Simulation summary

| compound | space group | system | functional | remark | mean atomic volume [Å³/atom] | measured |
|---|---|---|---|---|---|---|
| HfSnPt2Se8 | P2/m, monoclinic | - | HSE06+D3(BJ) | - | 22 | - |
| La2ZrN3 | P-3m1 | - | BLYP | - | 17 | - |
| Nb2Ru2CN2 | Imm2, orthorhombic | - | PET-MAD-S 1.6 (machine-learned potential) | - | 11 | - |
| TiWGe | P4/nmm, tetragonal | - | GGA-PBEsol | - | 15 | - |
| CdInNO | Pmc21, orthorhombic | - | GGA-PBEsol | - | 16 | - |
| Ti2Pt2NiCuAl2 | P-4m2, tetragonal | - | HSEsol | - | 14 | - |
| Ru4C2SSe | P-6m2, hexagonal | - | r2SCAN+SOC | - | 13 | - |
| CdHg3ZnS5 | R3m, rhombohedral | at 0.5 gigapascals | BEEF-vdW | - | 26 | - |
| SrCaHgGe | I-4m2, tetragonal | - | MS-B86bl | - | 28 | - |
| ReO3-type scandium fluoride | - | - | r2SCAN+D3(BJ)-ATM | - | 16 | volume 16.15 Å³/atom (300 K, diffraction) |
| Ta2Pb | I4/mmm, tetragonal | (110) plane strained biaxially by -3.6% | r²SCAN | - | 19 | - |
| TaIr | I41/amd, tetragonal | - | r²SCAN | - | 16 | TaIr (Pmma): volume 15.47 Å³/atom (diffraction) |
| Ga2GeS | I-42d, tetragonal | - | HSE | - | 22 | - |
| Ag3SO4F | P-43m, cubic | uniaxial strain ∥ [110]: -1% | TM | - | 14 | - |
| Na2Se | P-3m1 | - | vdW-DF-cx | - | 28 | Na2Se (Fm-3m): volume 26.31 Å³/atom (diffraction) |
| In3Ga3SSe5 | Cm, monoclinic | (001) plane strained biaxially by +1% | HSE06+D3(BJ) | - | 26 | - |
| TaRu2 | Cmmm, orthorhombic | - | GGA-PBEsol | - | 15 | - |
| Ag2SiS3 | Cc, monoclinic | at 6 gigapascals | GGA-PBEsol | - | 19 | - |
| Ta3VCo2 | Fmm2, orthorhombic | - | r²SCAN | - | 15 | - |
| NbMoCr2C2 | P4mm | - | vdW-DF3-opt1 | - | 11 | - |
| NaLi2P | Fm-3m, cubic | - | GGA-PBEsol | - | 15 | - |
| YbMn2Sb2 | P-3m1, trigonal | - | MACE-MPA-0 (machine-learned potential) | - | 25 | volume 26.35 Å³/atom (diffraction) |
| BaMg2Au2 | I4/mmm, tetragonal | - | AM05 | - | 25 | - |
| Zn2LaInSi | I4mm, tetragonal | - | PET-OMat-S (machine-learned potential) | - | 21 | - |
| RuNiAgAl2 | I4mm | +1.5% biaxial strain in the (001) plane | r²SCAN | - | 14 | - |
| RbMgSb | P4/nmm | at 1 GPa | LDA | - | 31 | - |
| Hf2Cr3Mn | R-3m, rhombohedral | uniaxial strain ∥ [11-20]: +2.4% | r2SCAN+rVV10 | - | 14 | - |
| GaAlNP | P3m1, trigonal | at 1.5 gigapascals | B1WC | - | 15 | - |
| InGa2AlN2As2 | Cm, monoclinic | - | r2SCAN+SOC | - | 17 | - |
| InGaAlVAs4 | Pm, monoclinic | uniaxial strain ∥ [100]: +1.6% | r²SCAN | - | 25 | - |
| Hf2Mn3Fe | R-3m | -1% uniaxial strain along [0001] | r²SCAN | doubtful | 14 | - |
| Zn4S3Te | R3m, rhombohedral | - | PET-OMAD-S (machine-learned potential) | - | 21 | - |